{"compound": "W2TiSi2C5", "space_group": "R3m", "system": "Ge substituting for Si (site 2 of 2), 1 in 8", "method": "r²SCAN+SOC", "DOS within ~0.4 eV of E_F [states/eV per atom]": 0.360}
{"compound": "NiAs-type TiS", "system": "Co on the Ti site (CoTi), 1/18 substitution", "method": "PBEsol", "DOS within ~0.4 eV of E_F [states/eV per atom]": 0.634, "near-E_F spin polarization [%]": -4.55, "total magnetization of the cell [μB]": 1.163, "highest spin magnetic moment among all atomic sites [μB]": 1.080}
{"compound": "HgCd₂Te₃(010) surface", "space_group": "Imm2", "system": "6.9 Å thick film", "method": "LDA", "remark": "doubtful: it includes the strain energy of another functional's geometry", "surface energy per unit area [J/m2]": 0.35}
{"compound": "NbHfSeSTe₂", "space_group": "P1", "method": "r²SCAN+D3(BJ)", "density ρ [g cm⁻³]": 6.916, "mean nearest-neighbor separation [Å]": 2.615, "a [Å]": 7.339, "unit-cell edge length b [Å]": 7.367, "c-axis length [Å]": 7.369, "average distance between Se and its 3 nearest neighbours [Å]": 2.624}
{"compound": "TiCu4", "space_group": "I4/m", "method": "WC", "DOS within ~0.4 eV of E_F [states/eV per atom]": 0.560}
{"compound": "CsKNaUCl6", "space_group": "F-43m", "method": "PBEsol+SOC", "remark": "doubtful: the gap is so narrow that the bands may be inverted", "electron effective mass [m_e]": 0.58}
{"compound": "Sn₂InCu₂Ag₃", "space_group": "Pm", "method": "optB88-vdW", "DOS within ~0.4 eV of E_F [states/eV per atom]": 0.322}
{"compound": "BaIrP", "space_group": "P213", "system": "Sb substituting for P, 1 in 16", "method": "PBEsol", "DOS within ~0.4 eV of E_F [states/eV per atom]": 0.312}
{"compound": "Sn₂Co", "space_group": "I4/mcm", "method": "LDA", "volume per atom [Å^3/atom]": 17.3, "experiment": "volume 18.42 Å³/atom (diffraction)"}
{"compound": "Ta2Nb4Al7", "space_group": "R-3m", "method": "SevenNet-l3i5 (machine-learned potential)", "volume per atom [Å^3/atom]": 16.5}
{"compound": "Sc5Ag4Al", "space_group": "P4/mmm", "method": "PBEsol", "volume per atom [Å^3/atom]": 19.3}
{"compound": "Zn₂Cu₃Ta", "space_group": "P4/mmm", "method": "r²SCAN+SOC", "DOS within ~0.4 eV of E_F [states/eV per atom]": 0.394}
{"compound": "GaCrInF₆", "space_group": "C2", "system": "neutral vacancy on the F sublattice (VF) (site 3 of 3), vs. pure elements, 27 atoms/cell", "method": "r2SCAN", "ΔE_f [eV]": 4.47}
{"compound": "In₂Bi₂Sb₂Se₉", "space_group": "C2/m", "method": "HSE06+D3", "a [Å]": 21.00, "unit-cell edge length b [Å]": 4.006, "c-axis length [Å]": 10.01, "density ρ [g cm⁻³]": 6.471, "mean nearest-neighbor separation [Å]": 2.750, "β (conventional cell) [°]": 102.4}
{"compound": "K2UF6", "space_group": "P-62m", "system": "(10-10) surface, 22.7 Å film", "method": "HSE06", "calculated energy band gap [eV]": 3.41}
{"compound": "Al₄NiPt₄Ru₃", "space_group": "Cm", "system": "Au on the Pt site (AuPt) (next to 3 Al and 5 Ru), 1/12 substitution", "method": "optB88-vdW", "DOS within ~0.4 eV of E_F [states/eV per atom]": 0.727}
{"compound": "YIn7", "space_group": "Fm-3m", "system": "Mg substituting for In (next to 12 In), 1 in 28", "method": "r2SCAN", "a [Å]": 9.336, "doped-site bond distance d_avg, averaged over the 12 nearest neighbours [Å]": 3.276, "lattice volume change on a per-atom basis [%]": -0.966}
{"compound": "Al₃Ga₄InN₈", "space_group": "Cm", "system": "B on the Al site (BAl) (site 3 of 3), 1/9 substitution", "method": "HSE06", "remark": "doubtful: the cell isn't fully relaxed", "substitution energy E_sub [eV]": 2.54}
{"compound": "Zn₆Pd₅", "space_group": "C2/m", "method": "PBEsol", "remark": "doubtful: it relaxed to a cell whose proportions differ from the given one's by over 8%", "Debye temperature from elastic constants [K]": 274.7}
{"compound": "RuPSe", "space_group": "P2₁/c", "system": "Te on the P site (TeP), x_Te = 25%", "method": "r2SCAN", "a [Å]": 6.083, "unit-cell edge length b [Å]": 6.036, "c-axis length [Å]": 6.129, "doped-site bond distance d_avg, averaged over the 4 nearest neighbours [Å]": 2.549, "lattice volume change on a per-atom basis [%]": 7.059}
{"compound": "AlCoTi", "space_group": "Cmcm", "method": "r2SCAN", "ΔE_f [eV atom⁻¹]": -0.45}
{"compound": "Pd₂Ni₆PtFeMn₂", "space_group": "P1", "method": "PBEsol", "calculated energy band gap [eV]": 0.00}
{"compound": "A15 V3Au", "space_group": "Pm-3n", "system": "Sb substituting for Au, 25% Sb", "method": "optB88-vdW", "DOS within ~0.4 eV of E_F [states/eV per atom]": 1.241}
{"compound": "AgBSe2", "space_group": "P-1", "system": "sheet, 1 layer", "method": "LDA", "calculated minimum direct band gap [eV]": 1.722}